{"formula": "delafossite silver indium oxide", "case": "+0.5% biaxial strain in the (0001) plane", "xc": "DFT-PBEsol", "lattice constant a [Å]": 3.291, "lattice constant c [Å]": 18.78, "density [g/cm³]": 7.204, "mean distance to the nearest neighbour [Å]": 2.093, "shortest distance from In to its first shell of neighbours [Å]": 2.178, "longest distance from In to its first shell of neighbours [Å]": 2.178, "experimental value": "unstrained AgInO2 (3-layer polytype, R-3m): a = 3.276, c = 18.875 Å (powder X-ray diffraction)"}
{"formula": "CaC2-type barium dioxide", "case": "at 10 GPa", "xc": "DFT-PBEsol", "lattice constant a [Å]": 3.654, "density [g/cm³]": 6.457, "mean distance to the nearest neighbour [Å]": 1.820, "shortest distance from O to its first shell of neighbours [Å]": 1.466, "longest distance from O to its first shell of neighbours [Å]": 1.466, "change in volume [%]": -9.411, "experimental value": "BaO2 (CaC2 type, I4/mmm) at ambient pressure: a = 5.384 Å (larger face-centred tetragonal cell); BaO2 (tetragonal, I4/mmm) at ambient pressure: density = 5.43 g/cm³"}
{"formula": "hexagonal zinc(II) sulfide", "case": "at 2.5 GPa", "xc": "DFT-PBEsol", "lattice constant a [Å]": 3.745, "lattice constant c [Å]": 6.154, "density [g/cm³]": 4.330, "mean distance to the nearest neighbour [Å]": 2.297, "shortest distance from Zn to its first shell of neighbours [Å]": 2.297, "longest distance from Zn to its first shell of neighbours [Å]": 2.300, "experimental value": "ZnS (hexagonal, P63mc) at ambient pressure: a = 3.814, c = 6.258 Å; ZnS (wurtzite 2H, P63mc) at ambient pressure: density = 4.09 g/cm³ (X-ray density)"}
{"formula": "tetragonal Sc2InN3", "sg": "I4/mmm", "case": "+1.5% biaxial strain in the (001) plane", "xc": "DFT-PBEsol", "lattice constant a [Å]": 3.250, "lattice constant c [Å]": 13.54, "density [g/cm³]": 5.731, "mean distance to the nearest neighbour [Å]": 2.213, "shortest distance from N to its first shell of neighbours [Å]": 2.178, "longest distance from N to its first shell of neighbours [Å]": 2.321}
{"formula": "perovskite potassium magnesium trifluoride", "sg": "Pm-3m", "xc": "DFT-PBEsol", "lattice constant a [Å]": 3.985, "density [g/cm³]": 3.160, "mean distance to the nearest neighbour [Å]": 2.157, "shortest distance from K to its first shell of neighbours [Å]": 2.818, "longest distance from K to its first shell of neighbours [Å]": 2.818, "experimental value": "a = 4.01 Å (perovskite, cubic or pseudocubic cell), density = 3.2 g/cm³"}
{"formula": "rhombohedral ordered Sc0.5Al0.5N", "sg": "R-3m", "xc": "DFT-PBEsol", "lattice constant a [Å]": 3.033, "lattice constant c [Å]": 14.70, "density [g/cm³]": 4.252, "mean distance to the nearest neighbour [Å]": 2.111, "shortest distance from Sc to its first shell of neighbours [Å]": 2.193, "longest distance from Sc to its first shell of neighbours [Å]": 2.193}
{"formula": "alpha-magnesium metal", "xc": "DFT-PBEsol", "lattice constant a [Å]": 3.175, "lattice constant c [Å]": 5.153, "density [g/cm³]": 1.794, "mean distance to the nearest neighbour [Å]": 3.162, "mean distance from Mg to its 12 nearest neighbours [Å]": 3.169, "experimental value": "a = 3.21, c = 5.21 Å (hcp, 298 K), density = 1.74 g/cm³ (hex)"}
{"formula": "hexagonal lanthanum oxysulphide", "case": "+3% biaxial strain in the (0001) plane", "xc": "DFT-PBEsol", "lattice constant a [Å]": 4.136, "lattice constant c [Å]": 6.691, "density [g/cm³]": 5.727, "mean distance to the nearest neighbour [Å]": 2.477, "shortest distance from La to its first shell of neighbours [Å]": 2.338, "longest distance from La to its first shell of neighbours [Å]": 2.464, "experimental value": "unstrained La2O2S (P-3m1): density = 5.87 g/cm³ (293 K); unstrained La2O2S (hexagonal, P-3m1): a = 4.051, c = 6.943 Å"}
{"formula": "half-Heusler LiAlSi", "xc": "DFT-PBEsol", "lattice constant a [Å]": 5.913, "density [g/cm³]": 1.992, "mean distance to the nearest neighbour [Å]": 2.561, "shortest distance from Li to its first shell of neighbours [Å]": 2.561, "longest distance from Li to its first shell of neighbours [Å]": 2.561, "experimental value": "a = 5.922 Å (MgAgAs type)"}
{"formula": "cubic indium(III) nitride", "xc": "DFT-PBEsol", "lattice constant a [Å]": 4.989, "density [g/cm³]": 6.891, "mean distance to the nearest neighbour [Å]": 2.160, "mean distance from In to its 4 nearest neighbours [Å]": 2.160, "experimental value": "a = 4.98 Å (cubic, 300 K), density = 6.97 g/cm³ (cubic, X-ray)"}
{"formula": "B2 rhodium aluminide", "case": "at 4.5 GPa", "xc": "DFT-PBEsol", "lattice constant a [Å]": 2.952, "density [g/cm³]": 8.386, "mean distance to the nearest neighbour [Å]": 2.556, "shortest distance from Al to its first shell of neighbours [Å]": 2.556, "longest distance from Al to its first shell of neighbours [Å]": 2.556, "change in volume [%]": -1.994, "experimental value": "RhAl (CsCl type, Pm-3m) at ambient pressure: a = 2.99 Å; RhAl (Pm-3m) at ambient pressure: density = 8.1 g/cm³ (X-ray)"}
{"formula": "L12 Pt3Sn", "sg": "Pm-3m", "xc": "DFT-PBEsol", "lattice constant a [Å]": 4.006, "density [g/cm³]": 18.18, "mean distance to the nearest neighbour [Å]": 2.833, "shortest distance from Sn to its first shell of neighbours [Å]": 2.833, "longest distance from Sn to its first shell of neighbours [Å]": 2.833, "experimental value": "a = 4.01 Å (L1_2, 298 K)"}
{"formula": "trigonal titanium monoaluminide", "sg": "P-3m1", "xc": "DFT-PBEsol", "lattice constant a [Å]": 2.922, "lattice constant c [Å]": 8.876, "density [g/cm³]": 3.788, "mean distance to the nearest neighbour [Å]": 2.772, "experimental value": "TiAl (L1_0, P4/mmm): density = 3.89 g/cm³"}
{"formula": "NaCl-type lanthanum monotelluride", "xc": "DFT-PBEsol", "lattice constant a [Å]": 6.390, "density [g/cm³]": 6.785, "mean distance to the nearest neighbour [Å]": 3.195, "mean distance from La to its 6 nearest neighbours [Å]": 3.195, "experimental value": "a = 6.445 Å (X-ray diffraction), density = 6.68 g/cm³ (cubic, theoretical density)"}
{"formula": "WMo3", "sg": "P4/mmm", "xc": "DFT-PBEsol", "lattice constant a [Å]": 3.135, "lattice constant c [Å]": 6.271, "density [g/cm³]": 12.71, "mean distance to the nearest neighbour [Å]": 2.714}
{"formula": "tetragonal Nb3Al5", "sg": "P4/mmm", "xc": "DFT-PBEsol", "lattice constant a [Å]": 3.934, "lattice constant c [Å]": 8.303, "density [g/cm³]": 5.344, "mean distance to the nearest neighbour [Å]": 2.782}
{"formula": "RhZn", "sg": "Pm-3m", "xc": "DFT-PBEsol", "lattice constant a [Å]": 2.975, "density [g/cm³]": 10.61, "mean distance to the nearest neighbour [Å]": 2.577, "mean distance from Zn to its 8 nearest neighbours [Å]": 2.577, "experimental value": "a = 3.009 Å (X-ray diffraction)"}
{"formula": "ε-dititanium nitride", "sg": "P4_2/mnm", "xc": "DFT-PBEsol", "lattice constant a [Å]": 4.903, "lattice constant c [Å]": 3.003, "density [g/cm³]": 5.050, "mean distance to the nearest neighbour [Å]": 2.058, "shortest distance from N to its first shell of neighbours [Å]": 2.058, "longest distance from N to its first shell of neighbours [Å]": 2.059, "experimental value": "a = 4.94, c = 3.03 Å (ε, tetragonal), density = 4.913 g/cm³ (X-ray density)"}
{"formula": "NaInSe2", "sg": "R-3m", "case": "at 4 GPa", "xc": "DFT-PBEsol", "lattice constant a [Å]": 3.889, "lattice constant c [Å]": 20.11, "density [g/cm³]": 5.592, "mean distance to the nearest neighbour [Å]": 2.762, "shortest distance from Na to its first shell of neighbours [Å]": 2.888, "longest distance from Na to its first shell of neighbours [Å]": 2.888, "experimental value": "NaInSe2 (R-3m) at ambient pressure: a = 3.972, c = 20.89 Å (powder, X-ray diffraction)"}
{"formula": "rutile stannic oxide", "case": "at 12 GPa", "xc": "DFT-PBEsol", "lattice constant a [Å]": 4.667, "lattice constant c [Å]": 3.189, "density [g/cm³]": 7.205, "mean distance to the nearest neighbour [Å]": 2.018, "shortest distance from O to its first shell of neighbours [Å]": 2.018, "longest distance from O to its first shell of neighbours [Å]": 2.046, "experimental value": "SnO2 (P42/mnm) at ambient pressure: density = 7 g/cm³ (288 to 298 K); SnO2 (cassiterite, P42/mnm) at ambient pressure: a = 4.73, c = 3.18 Å"}
{"formula": "rhombohedral silver bismuth disulfide", "sg": "R-3m", "xc": "DFT-PBEsol", "lattice constant a [Å]": 3.989, "lattice constant c [Å]": 18.48, "density [g/cm³]": 7.454, "mean distance to the nearest neighbour [Å]": 2.744, "experimental value": "a = 4.07, c = 19.06 Å (β, matildite); AgBiS2 (matildite, P-3m1): density = 7.07 g/cm³"}
{"formula": "O3-sodium cobalt oxide", "sg": "R-3m", "xc": "DFT (r2SCAN)", "lattice constant a [Å]": 2.885, "lattice constant c [Å]": 15.44, "density [g/cm³]": 5.099, "mean distance to the nearest neighbour [Å]": 2.027, "shortest distance from O to its first shell of neighbours [Å]": 1.935, "longest distance from O to its first shell of neighbours [Å]": 1.935, "experimental value": "a = 2.88, c = 15.58 Å (rhombohedral, ABCABC oxygen packing, powder)"}
{"formula": "tetragonal Sc2AlN3", "sg": "I4/mmm", "case": "+3% uniaxial strain along [001]", "xc": "DFT-PBEsol", "lattice constant a [Å]": 3.073, "lattice constant c [Å]": 13.35, "density [g/cm³]": 4.186, "mean distance to the nearest neighbour [Å]": 2.149, "shortest distance from Sc to its first shell of neighbours [Å]": 2.163, "longest distance from Sc to its first shell of neighbours [Å]": 2.377}
{"formula": "rock-salt strontium sulphide", "sg": "Fm-3m", "case": "+1.2% uniaxial strain along [111]", "xc": "DFT-PBEsol", "lattice constant a [Å]": 5.987, "density [g/cm³]": 3.705, "mean distance to the nearest neighbour [Å]": 2.994, "shortest distance from Sr to its first shell of neighbours [Å]": 2.994, "longest distance from Sr to its first shell of neighbours [Å]": 2.994, "mean transverse strain [%]": -0.340, "experimental value": "unstrained SrS (Fm-3m): a = 6.02 Å (298 K), density = 3.64 g/cm³ (pycnometry)"}